Simulation summary

[PBEsol] MnCoP (manganese cobalt phosphide) (#62), (010) facet, 5.1 Å slab (remark: doubtful): density of states within about 0.2 eV of the Fermi level = 0.614 states/eV per atom, spin polarisation near the Fermi level = -9.72 %
[r²SCAN] SnSi2Ge3(100) (#31), 4.0 Å film with H-terminated surfaces: ionization energy = 5.13 eV
[PBEsol] calcite-type GaBO3 (#167): lattice constant a = 4.590 Å, lattice constant c = 14.17 Å; vs expt.: a = 4.571, c = 14.192 Å (single crystal, 293 K, single-crystal X-ray diffraction)
[optB88-vdW] BaSiGe (#109) (remark: doubtful: it includes the strain energy of another functional's geometry): energy of formation = -0.43 eV/atom
[PBEsol+D3] CuPt-ordered GaAlAs2 (R3m), Te substituting for As (next to 1 Al and 3 Ga), 1 in 14 (remark: doubtful: it includes the strain energy of another functional's geometry): substitution energy = 1.06 eV
[r2SCAN+D3(BJ)] In5GaN3As3 (P31m), Sb substituting for As (next to 1 Ga and 3 In), 1 in 9: density of states within about 0.4 eV of the Fermi level = 0.194 states/eV per atom
[PBE] Ge2BiSbTe5(010) (#8), 9.3 Å slab: electron affinity = 4.49 eV
[PBEsol] Mg3CdSSeTe2 (#25) (remark: doubtful): hole mass (harmonic mean over directions) = 0.389 m_e